{"formula": "SnLiBr₃", "sg": "P2₁/m", "xc": "PBEsol", "volume [Å³/atom]": 31.0}
{"formula": "InAg₂Mg", "sg": "Fm3̄m", "xc": "HISS", "volume [Å³/atom]": 18.9}
{"formula": "RhRu", "sg": "P4/nmm", "xc": "SevenNet-0 (machine-learned potential)", "volume [Å³/atom]": 14.3}
{"formula": "Mg4Sn3GeN8", "sg": "P1", "xc": "SOGGA", "volume [Å³/atom]": 13.3}
{"formula": "SiGe₅P₆", "sg": "Cm", "xc": "rVV10", "volume [Å³/atom]": 22.4}
{"formula": "Ag₅Au", "sg": "P4/mmm", "xc": "LDA", "volume [Å³/atom]": 16.2}
{"formula": "niobium metal", "sg": "Fddd", "case": "at p = 9 GPa", "experiment": "Nb (Im-3m) at ambient pressure: volume 18.56 Å³/atom (diffraction)", "xc": "AM05", "volume [Å³/atom]": 17.2}
{"formula": "Al4PAs3", "sg": "Amm2", "case": "at 2 GPa", "xc": "r²SCAN", "volume [Å³/atom]": 21.7}
{"formula": "AlGa2", "sg": "Fd-3m", "xc": "PET-OMAD-S (machine-learned potential)", "volume [Å³/atom]": 18.1}
{"formula": "BiLaBa₂O₆", "sg": "C2/m", "case": "-4.5% strain applied along the [010] axis", "xc": "HSE06", "volume [Å³/atom]": 16.5}
{"formula": "Ta2Si", "sg": "I4/mcm", "case": "+1.2% biaxial strain in the (110) plane", "xc": "OFR2", "volume [Å³/atom]": 16.1}
{"formula": "SnRuLu", "sg": "P4/nmm", "xc": "LAK", "volume [Å³/atom]": 22.8}
{"formula": "GdCuMnGe2", "sg": "I-4m2", "case": "-1.2% biaxial strain in the (100) plane", "xc": "SevenNet-l3i5 (machine-learned potential)", "volume [Å³/atom]": 17.3}
{"formula": "Pt₈Zr", "sg": "I4/mmm", "xc": "HSE03", "volume [Å³/atom]": 15.6}
{"formula": "SeOF2", "sg": "P1", "case": "at 3 GPa", "experiment": "SeOF2 (Pca21) at ambient pressure: volume 16.44 Å³/atom (diffraction)", "xc": "LDA", "volume [Å³/atom]": 12.4}
{"formula": "TiV₄C₄", "sg": "I4/m", "xc": "SG4", "volume [Å³/atom]": 9.9}
{"formula": "PbLiBr₃", "sg": "P2₁/m", "xc": "PBEsol", "volume [Å³/atom]": 31.7}
{"formula": "CuScOTe", "sg": "P4/nmm", "xc": "PET-OMAD-S (machine-learned potential)", "volume [Å³/atom]": 16.5}
{"formula": "CuNaO", "sg": "I4/mmm", "experiment": "volume 15.27 Å³/atom (diffraction)", "xc": "PET-OMAD-S (machine-learned potential)", "volume [Å³/atom]": 15.0}
{"formula": "Ga₃InAs₂P₂", "sg": "Amm2", "xc": "AM05", "volume [Å³/atom]": 23.2}
{"formula": "Al₄YCd", "sg": "Immm", "xc": "PBEsol", "volume [Å³/atom]": 19.4}
{"formula": "Ir₅Ta₃", "sg": "Amm2", "case": "at p = 3 GPa", "xc": "PBEsol", "volume [Å³/atom]": 15.0}
{"formula": "Mg₄GeSe₃S₂", "sg": "Cm", "xc": "PET-OMAD-S (machine-learned potential)", "volume [Å³/atom]": 19.4}
{"formula": "AlGaIn₂P₄", "sg": "Cm", "case": "-3.6% equibiaxial strain in (100)", "xc": "PET-OMat-S (machine-learned potential)", "volume [Å³/atom]": 22.3}